Calculated properties

cubic V<sub>3</sub>Si, +0.8% [111] uniaxial strain
functional: GGA-PBEsol
volume: 12.6 Å³/atom
experiment: unstrained V3Si (Pm-3n): volume 13.24 Å³/atom (diffraction)

tetragonal CaGa<sub>3</sub>Al (I4mm), at 4 gigapascals
functional: r²SCAN+D4
volume: 18.8 Å³/atom

YAu2Si2 (I4/mmm)
functional: r2SCAN meta-GGA
volume: 18.4 Å³/atom

TiPdGe (F-43m), +1.5% biaxial strain in the (110) plane
functional: r2SCAN meta-GGA
volume: 17.6 Å³/atom
experiment: unstrained TiPdGe (P-62m): volume 15.52 Å³/atom (293 K, diffraction)

orthorhombic Hg<sub>4</sub>S<sub>2</sub>SeTe (Amm2)
functional: PET-OMat-S+D3(BJ) (machine-learned potential)
volume: 29.1 Å³/atom

hcp Co (P6<sub>3</sub>/mmc)
functional: EAM (force field)
volume: 11.1 Å³/atom
experiment: volume 11.08 Å³/atom (diffraction)

tetragonal SrTaNO<sub>2</sub> (P4mm)
functional: r²SCAN+D3(BJ)-ATM
volume: 13.4 Å³/atom

trigonal LiPd<sub>2</sub>Au<sub>9</sub> (P-3m1)
functional: PET-OMat-S (machine-learned potential)
volume: 17.1 Å³/atom

trigonal Ir<sub>2</sub>Ni (P-3m1), -1% [11-20] uniaxial strain
functional: HISS
volume: 13.3 Å³/atom

BaMg2Cu2 (I4/mmm), +1.5% uniaxial strain along [001]
functional: r²SCAN+SOC
volume: 23.7 Å³/atom

rhombohedral SnTe (R-3m)
functional: optB88-vdW
volume: 36.5 Å³/atom
experiment: SnTe (Fm-3m): volume 31.55 Å³/atom (diffraction)

rhombohedral YZrP<sub>2</sub> (R-3m)
functional: GGA-PBEsol
volume: 19.7 Å³/atom